Calculated properties

* TiAl2Si in I4/mmm: r2SCAN bulk modulus K 125 GPa
* La7Mo7O30 in R-3: r2SCAN+U calculated minimum direct band gap 1.12 eV
* antiperovskite Sr3PN in Pm-3m: r2SCAN+rVV10 bulk modulus K 55 GPa
* NdMn2Ge2 in I4/mmm: r2SCAN (remark: 4f moments left out) maximum local magnetic moment 3.65 μ_B, volume magnetization μ0M 0.00 T, abs((N_↑ − N_↓)/(N_↑ + N_↓)) at EF 0.00 %, energetic preference for ferromagnetism over the lowest-lying alternative ordering -76.1 meV per magnetic atom [measured: ordered moment = 2.7 μB (for Mn, 2 K, neutron diffraction), saturation moment per atom = 1.2 μB (ThCr2Si2 type, powder, 4.2 K, at 20 kOe, Faraday method)]